GGA-PBEsol gives hexagonal AlSiTi [P-62m, No. 189] (with the lattice vectors of ScAlSi) a theoretical band gap of 0.0 eV.
r²SCAN predicts that In2Ga2AlAs5 [I-4m2] (+1.6% biaxial strain in the (001) plane) has a theoretical band gap of 0.7 eV.
GW (G₀W₀@PBEsol) gives monoclinic Br4K2Pb [C2/m, No. 12] a theoretical band gap of 4.4 eV.
r²SCAN predicts that triclinic Br2I4InNa2Sc [P-1, No. 2] (remark: without LO-TO splitting) has a highest zone-center phonon frequency of 225 cm⁻¹.
r2SCAN+rVV10 gives trigonal CoNi4Pd [P3m1, No. 156] (-1.2% [11-20] uniaxial strain) a density of states within about 0.2 eV of the Fermi level of 1.123 states/eV per atom, a spin polarisation near the Fermi level of -72.65 % and a largest spin moment on one atom of 2.015 μB.
r²SCAN predicts that tetragonal O4PbW [I41/a, No. 88] (with the lattice vectors of CaWO4) has a theoretical band gap of 2.7 eV. Measurements on unstrained O4PbW (I41/a) find a band gap of 4.7 eV (thermoluminescence and photocurrent).
r2SCAN+D3(BJ) gives hexagonal At2BiH [P63/mmc, No. 194] a formation energy of -0.2 eV per atom.
PBEsol0 gives chalcopyrite MgN2Si [I-42d, No. 122] (+4.5% [110] uniaxial strain) a theoretical smallest direct gap of 5.565 eV. When MgN2Si (Pna21) is measured, the smallest direct gap is 6.35 eV (film, optical transmittance).
r²SCAN gives TaN [I41md] a lattice constant a of 2.906 Å, a lattice constant c of 10.25 Å, a density of 14.96 g/cm³, a mean distance to the nearest neighbour of 2.218 Å, a shortest distance from Ta to its first shell of neighbours of 2.218 Å and a longest distance from Ta to its first shell of neighbours of 2.258 Å. In experiments on TaN (ε, hexagonal, P-62m), the density is 14.3 g/cm³.
PET-OMAD-S (machine-learned potential) gives rhombohedral Cu2MgSe2 [R-3m, No. 166] a bulk modulus of 72 GPa.
HSE gives trigonal SZn [P3m1, No. 156] (sheared by +5.4% between the [0001] and [1-100] axes) a theoretical smallest direct gap of 3.298 eV. Experiment gives unstrained SZn (β, F-43m) a band gap of 3.66 eV.
rev-vdW-DF2 predicts that GeMgO3 ilmenite has a volume of 10 Å³ per atom. In the lab, it shows a volume of 9.67 Å³/atom (diffraction).